rhombohedral InGa2AlBi2Sb2 (R3m) was studied in r2SCAN, where its cell volume per atom equals 32 A^3/atom.

Within r²SCAN+rVV10, rhombohedral MgAlSbTe (R3m) is found to have a cell volume per atom of 31 A^3/atom.

Within r2SCAN, orthorhombic YMgSeS (Pmmn) (non-spin-polarized) is found to have a cell volume per atom of 21 A^3/atom.

Within r2SCAN, hexagonal SrCa3Mg4Si4 (P-6m2) is found to have a cell volume per atom of 25 A^3/atom.

Mo5Ir3 (Amm2) was studied in r2SCAN, where its cell volume per atom equals 15 A^3/atom.

Within r2SCAN, monoclinic stannous tungstate (C2/c) is found to have a cell volume per atom of 15 A^3/atom. In the lab, SnWO4 (Pnna) shows a volume of 13.65 Å³/atom (diffraction).

monoclinic TlGaAlI3 (P2_1/m) was studied in r²SCAN+rVV10, where its cell volume per atom equals 34 A^3/atom.

Fe2IrB (I-4) was studied in r2SCAN, where its cell volume per atom equals 11 A^3/atom.

Within r2SCAN, ErTi2Pt9 (P4/mmm) is found to have a cell volume per atom of 16 A^3/atom.

Within r²SCAN+rVV10, orthorhombic NaAg3Si2O6 (Pca2_1) is found to have a cell volume per atom of 13 A^3/atom.

Within r²SCAN+rVV10, rhombohedral NaGeS2 (R-3m) is found to have a cell volume per atom of 19 A^3/atom.

Within r2SCAN, trigonal Ag3Zn2In (P-3m1) is found to have a cell volume per atom of 17 A^3/atom.